DFT results

HSE06 hybrid DFT run on HfV2O (space group Cmmm) (remark: doubtful: it relaxed to a cell whose proportions differ from the given one's by over 8%) finished: heat of formation = -1.2 eV atom⁻¹
HSE12 run on Mg2BC2 (space group I4/mmm, #139) finished: density of states within about 0.2 eV of the Fermi energy = 0.153 states/eV per atom
DFT (PBEsol) run on Ru5Al2 (space group R-3m, #166) finished: V/N = 14 A^3/atom
HSE06 hybrid DFT run on AgBiSTe (space group R3m, #160) finished: calculated direct band gap = 1.792 eV
DFT (PBEsol) run on K2NaBi (space group P63/mmc, #194) finished: V/N = 39 A^3/atom
DFT (PBEsol) run on Cs2SbOF5 (space group I4mm, #107) finished: elastic stiffness coefficient c33 = 20.23 GPa, elastic stiffness coefficient c44 = 5.34 GPa, ν_H = 0.331, isotropic aggregate V_P = 2.218 km/s, transverse sound velocity v_t of the polycrystalline aggregate = 1.114 km/s, Debye temperature Θ_D from the average sound velocity = 133.5 K
SG4 run on La2AgGa3 (space group Cm, #8) finished: density of states within about 0.2 eV of the Fermi energy = 0.505 states/eV per atom
DFT-LDA run on rocksalt cadmium sulfide, +0.5% biaxial strain in the (110) plane finished: energy relative to the unstrained structure = 0.385 meV/atom, direction-averaged in-plane stress σ_ip (positive for tension) = 0.660 GPa
r2SCAN meta-GGA run on TiWVC3 (space group P3m1, #156), -0.5% biaxial strain in the (10-10) plane finished: calculated band-gap energy = 0.0 eV
HSE06 hybrid DFT run on LiLa2AuO2Se2 (space group P-4m2, #115), +0.8% biaxial strain in the (001) plane finished: calculated direct band gap = 2.142 eV
DFT (PBEsol) run on magnesium germanium nitride (MgGeN2) (space group R3m, #160), +1% uniaxial strain along [0001], other dimensions held finished: calculated band-gap energy = 0.2 eV; vs observed: MgGeN2 (Pna21): band gap 4.28 eV (film, optical transmittance)
r2SCAN meta-GGA run on SrCaAu2Sn2 (space group P-3m1) finished: calculated band-gap energy = 0.0 eV
PET-OMAD-S (machine-learned potential) run on TaNbN2 (space group Pmc21) finished: minimum optical phonon frequency ω_min at the Γ point (imaginary modes negative) = 87.61 1/cm
DFT (PBEsol) run on WMo8 (space group I4/mmm, #139), +3.6% biaxial strain in the (100) plane finished: calculated band-gap energy = 0.0 eV
r2SCAN meta-GGA run on FeAu2Cu (space group P4/mmm, #123) finished: minimum optical phonon frequency ω_min at the Γ point (imaginary modes negative) = 65.81 1/cm
PET-MAD-S 1.6 (machine-learned potential) run on Ti3TaAl2N2 (space group P3m1) finished: polycrystalline shear modulus in the Voigt-Reuss-Hill approximation = 115.7 GPa, Hill-averaged Young's modulus = 275.4 GPa, elastic stiffness coefficient c11 = 282.1 GPa, elastic stiffness coefficient c12 = 56.73 GPa, elastic stiffness coefficient c13 = 93.74 GPa, elastic stiffness coefficient c33 = 282.9 GPa